At the r²SCAN level, the neutral point defect Vac$_{Ge}$ (site 1 of 7) in trigonal SnGe$_7$ [#156] (periodic cell with 32 atoms) shows an avg. 1NN radial relaxation around the defect (+ outward, − inward) of -0.225 Å and a maximum host-atom displacement Δr$_{max}$ of 0.256 Å.

At the PBE level, orthorhombic Pd$_2$GeSi [#31] shows an E$_f$ of -0.49 eV atom⁻¹.

At the PBEsol level, the (0001) surface of hcp Sc (12.7 Å thick layer) shows an electronic DOS in a window of about ±0.2 eV centered on the Fermi energy of 2.538 states/eV per atom.

According to PBEsol, a 2D form of trigonal H$_2$P$_2$ZrO$_6$ [#164] (2L) has an ionization energy of 6.41 eV.

At the PBEsol level, the (110) surface of tetragonal MoGeSi [#107] (9.2 Å thick layer) shows an electronic DOS in a window of about ±0.2 eV centered on the Fermi energy of 0.545 states/eV per atom.

According to r²SCAN, the neutral point defect Te$_{S}$ in rhombohedral Cd$_2$STe [#160] (periodic cell with 28 atoms) has a calculated largest energy gap near the Fermi level of 0.671 eV and a calculated HOMO-LUMO energy gap ΔE$_{HL}$ of 0.671 eV.

According to PBE, the neutral point defect Sc$_{Ti}$ in rhombohedral ScTiH$_4$ [#166] (periodic cell with 24 atoms) has an electronic DOS in a window of about ±0.4 eV centered on the Fermi energy of 0.281 states/eV per atom.

At the MACE-MPA-0 (machine-learned potential) level, InGaAl2PN3 [Pm] shows an E$_f$ of -0.51 eV atom⁻¹.

According to PBE0@PBE, the (11-20) surface of 2H-SiC (4.6 Å film with H-terminated surfaces) has an ionization energy of 6.52 eV.

At the PBE level, the point defect P$_{O}$ (site 3 of 3) in orthorhombic Ta$_2$O$_5$ [#65] (with 20% phosphorus) shows a total magnetic moment per cell of 1 Bohr magnetons and a highest spin magnetic moment among all atomic sites of 0.449 Bohr magnetons.

According to PBEsol, LaCo3NiZn [P-6m2] has a lattice parameter a of 4.986 Å, a c-axis lattice parameter of 3.972 Å, a calculated density of 8.540 g/cm^3, a mean nearest-neighbor separation of 2.518 Å, an average bond length from Ni to its 6 closest atoms of 2.441 Å and an average bond length from Co to its 6 closest atoms of 2.454 Å.

According to PW91, the (11-20) surface of Pb2SSe [R-3m] (8.5 Å film) (remark: doubtful: it includes the strain energy of another functional's geometry) has a surface energy γ of 0.25 J/m2.

At the PET-MAD-S 1.6 (machine-learned potential) level, the neutral point defect B$_{C}$ in monoclinic LaB$_2$C$_2$ [#12] (30 atoms per supercell, pure elements as reference) shows a ΔE$_f$ of 0.55 eV.

According to LDA, a 2D form of rhombohedral InGaSSe [#160] (2L) has a cleavage energy E$_{cl}$ of 0.18 J/m2.

In experiments on bulk MnPSe3 (R-3), the band gap is 2.5 eV. According to r²SCAN+rVV10, a sheet of MnPSe3 [C2/m] (2 layers) (remark: not the ground state) has a calculated band gap E$_g$ of 0.43 eV.

According to MACE-MPA-0 (machine-learned potential), monoclinic Pt$_3$NiSi$_4$ [#6] has an E$_f$ of -0.64 eV atom⁻¹.

At the PBEsol level, trigonal Pb$_2$Ge$_5$Si$_5$ [#156] shows an electronic DOS in a window of about ±0.4 eV centered on the Fermi energy of 0.123 states/eV per atom.

At the r²SCAN level, the (010) surface of Sc4AlInN6 [C2/m] (9.4 Å film) shows a surface energy γ of 2.72 J/m2.

According to PBE+D3(BJ), a 2D form of monoclinic BiSbSeTe$_2$ [#12] (2L) has a CBM depth below vacuum of 4.45 eV.

According to PBE+D3(BJ), a 2D form of trigonal In$_2$SeS [#156] (layer count 1) (remark: doubtful) has an ionization energy of 6.29 eV.

According to PET-OMat-S (machine-learned potential), the (110) surface of CsCl-type LiAg [Pm-3m] (13.5 Å film) has a surface energy γ of 0.59 J/m2.

At the PBE+D3(BJ) level, Be2IBr3 [Cm] shows a direction-averaged optical dielectric constant of 3.266 and a directionally averaged long-wavelength refractive index of 1.807.

According to PBE+rVV10L, fluorite-type NiSi$_2$ has a calculated band gap E$_g$ of 0.00 eV.

In experiments on Mg0.5Zn0.5O (alloy), the band gap is 4.5 eV (film, metastable solid solution). At the PBE0@PBE level, the (11-20) surface of MgZnO2 [P3m1] (8.2 Å film) shows a calculated band gap E$_g$ of 4.55 eV.